PBEsol run on Pb13SbSn2S16 in P1 finished: cell length a = 8.287 Å, length of lattice vector b = 8.307 Å, cell length c = 11.78 Å
DD-RSH-CAM run on wurtzite-derived Mg2PN3, Se substituting for N (Se_N) (next to 2 P), substituted fraction x = 1/18 finished: computed maximum gap around the Fermi energy = 3.079 eV, computed E_LUMO − E_HOMO = 1.970 eV, total spin magnetic moment of the cell = 1 μB, largest local spin magnetic moment μ_spin = 0.165 μB; vs expt.: undoped Mg2PN3 (Cmc21): band gap = 5.3 eV (powder, N K-edge X-ray emission and absorption spectroscopy)
r²SCAN run on ZrLaN2 in R-3m, Pb substituting for Zr (Pb_Zr), substituted fraction x = 1/7 finished: substitution energy E_sub = 6.0 eV
HSE06 run on (010)-oriented MoHfV2O8 surface in Cmm2, t_film = 10.0 Å finished: density of states N(E) averaged over approximately EF ± 0.2 eV = 0.100 states/eV per atom, spin polarization near the Fermi level = 100 %, largest local spin magnetic moment μ_spin = 1.526 μB
SG4 run on AlHf3CN in P-3m1, B substituting for C (B_C), substituted fraction x = 1/8 (remark: doubtful: it includes the strain energy of another functional's geometry) finished: substitution energy E_sub = 1.4 eV
r2SCAN0 run on tetragonal AgCsCl2, neutral Ag monovacancy (V_Ag), 32-atom simulation cell (remark: doubtful) finished: total spin magnetic moment of the cell = 1 μB
PET-OMat-S (machine-learned potential) run on Y4SiPTe2 in P2/m finished: atomic volume = 27 Å^3/atom
PBEsol run on Hf2Ga2Al in Fdd2, (100) surface, 9.3 Å film finished: work function φ = 4.1 eV